Computed values

Task: estimate the r²SCAN+rVV10 result for Ge₅C in P3̄m1, #164.
Answer: average volume per atom 19 Å³/atom

Experiment gives unstrained BaSbO3 (breathing-distorted cubic perovskite, Fm-3m) a highest zone-centre phonon of 672 cm⁻¹ (powder, Raman scattering).
Q: What does PBEsol give for BaSbO₃ in R3, #146 (lattice parameters set to BaBiO₃ values) (remark: without LO-TO splitting)?
A: The highest phonon wavenumber at q = 0 (without LO–TO splitting) is 605 cm-1.

Q: What does r²SCAN+SOC give for PdIrGeSi in P4mm?
A: The enthalpy of formation is -0.2 eV atom⁻¹.

Task: estimate the MACE-MPA-0 (machine-learned potential) result for Sb₂SSe₂ in Pnnm, #58.
Answer: elastic Debye temperature θD 177.5 K

Q: What does HSE12s give for Mo₂AlInO₈ in P3̄m1, #164?
A: The calculated energy gap is 4.0 eV.

Q: What does SCAN give for PtRh₃ in Pm3̄m, #221?
A: The average volume per atom is 14 Å³/atom.

Q: What does PBEsol give for CoMnO3 in R3 (on the lattice of CoNbO3) (remark: without LO-TO splitting)?
A: The highest phonon wavenumber at q = 0 (without LO–TO splitting) is 484 cm-1.

Task: estimate the PBEsol result for Al₂Sr₂O₅ in C2/m, #12.
Answer: average volume per atom 13 Å³/atom

Q: What does HSE06 give for CdGePAs in R3m (remark: doubtful: it includes the strain energy of another functional's geometry)?
A: The enthalpy of formation is -0.1 eV atom⁻¹.

Q: What does HSE06 give for AlBP2 in P3m1 (on the lattice of GaBP2)?
A: The calculated smallest direct gap is 1.644 eV.

Q: What does r2SCAN give for Na2PbGeSe4 in Cm (+1.5% biaxial strain in the (010) plane)?
A: The wavenumber of the lowest-lying optical phonon at the Brillouin zone centre (negative if imaginary) is 35.10 cm-1.

Q: What does rVV10 give for TlAuBr₄ in C2/m, #12 (-2.25% equibiaxial strain in (010), other strain components zero)?
A: The E(ε) − E(0) is 4.492 meV atom⁻¹ and the mean in-plane stress σ∥ (positive = tensile) is -1.023 GPa.

Task: estimate the r2SCAN result for LiSiNO in Pmmn, #59.
Answer: calculated energy gap 4.9 eV

Q: What does r²SCAN+D3(BJ) give for Mg₃CdRh₂ in Cmmm, #65?
A: The DOS near EF (about ±0.2 eV) is 0.399 states/eV per atom.

Q: What does PBEsol give for CoCaLiH₆ in F4̄3m, #216 (ε_biax = -2% in the (110) plane)?
A: The E(ε) − E(0) is 2.161 meV atom⁻¹ and the mean in-plane stress σ∥ (positive = tensile) is -2.142 GPa.

Q: What does LAK give for SnAlIr₄Sr₄Si₂ in I4mm, #107?
A: The DOS near EF (about ±0.4 eV) is 0.478 states/eV per atom.